PBE0 run on Cr2N [P-31m] finished: mean atomic volume = 11 Å³/atom [measured: volume = 9.97 Å³/atom (diffraction)]
r2SCAN, at 300 K with vibrations run on CsCl-type AgMg finished: mean atomic volume = 18 Å³/atom [measured: volume = 18.00 Å³/atom (diffraction)]
HSEsol run on AuI [P42/ncm] finished: mean atomic volume = 33 Å³/atom [measured: volume = 32.48 Å³/atom (diffraction)]
vdW-DF2 run on Ti3O5(OH)2 [C2/m] finished: mean atomic volume = 12 Å³/atom [measured: volume = 11.31 Å³/atom (300 K, diffraction)]
LDA run on rocksalt LaSb [Fm-3m] finished: mean atomic volume = 33 Å³/atom [measured: volume = 33.93 Å³/atom (diffraction)]
optB88-vdW run on rock-salt LaP [Fm-3m] finished: mean atomic volume = 28 Å³/atom [measured: volume = 27.18 Å³/atom (diffraction)]
PET-OMat (a learned potential that was trained on PBE), at its own relaxed structure and not DFT's run on cuprostibite (Cu2Sb) finished: mean atomic volume = 16 Å³/atom [measured: volume = 16.28 Å³/atom (diffraction)]
PBE run on Os2Sc [P6_3/mmc] finished: mean atomic volume = 17 Å³/atom
vdW-DF2 run on cubic Laves phase LaAl2 [Fd-3m] finished: mean atomic volume = 24 Å³/atom
r2SCAN+rVV10 run on ZrGeTe4 [Cmc2_1] finished: mean atomic volume = 30 Å³/atom [measured: volume = 29.04 Å³/atom (150 K, diffraction)]
AM05 run on ZnEu2Ge2OS6 [P-42_1m] finished: mean atomic volume = 22 Å³/atom
revTPSS run on HgYCsSe3 [Cmcm] finished: mean atomic volume = 32 Å³/atom [measured: volume = 30.65 Å³/atom (153 K, diffraction)]
HSEsol run on L12 Pd3Fe finished: mean atomic volume = 14 Å³/atom
vdW-DF2 run on erlichmanite (OsS2) finished: mean atomic volume = 17 Å³/atom [measured: volume = 14.79 Å³/atom (diffraction)]
vdW-DF3-opt2 run on Ni12LaB6 [Cmc2_1] finished: mean atomic volume = 10 Å³/atom [measured: volume = 10.37 Å³/atom (diffraction)]
HSEsol run on ZrGeO4 [I4_1/a] finished: mean atomic volume = 10 Å³/atom [measured: volume = 10.41 Å³/atom (diffraction)]
r2SCAN+D4 run on cubic SrF2 [Fm-3m] finished: mean atomic volume = 16 Å³/atom [measured: volume = 15.54 Å³/atom (diffraction)]
r2SCAN+rVV10 run on Dy3Ga5O12 [Ia-3d] finished: mean atomic volume = 11 Å³/atom [measured: volume = 11.65 Å³/atom (300 K, diffraction)]
BLYP run on seligmannite CuPbAsS3 finished: mean atomic volume = 27 Å³/atom [measured: volume = 22.44 Å³/atom (diffraction)]
r2SCAN+D4 run on c-Hf3N4 finished: mean atomic volume = 11 Å³/atom [measured: volume = 10.75 Å³/atom (diffraction)]
PET-OMat (a learned potential that was trained on PBE), at its own relaxed structure and not DFT's run on C14 Mn2Sc finished: mean atomic volume = 14 Å³/atom
PBE+D3 run on C14 Fe2Nb finished: mean atomic volume = 13 Å³/atom
r2SCAN+rVV10 run on 1T-ZrS2 finished: mean atomic volume = 23 Å³/atom
optB88-vdW run on TmAu2 [I4/mmm] finished: mean atomic volume = 20 Å³/atom [measured: volume = 19.69 Å³/atom (diffraction)]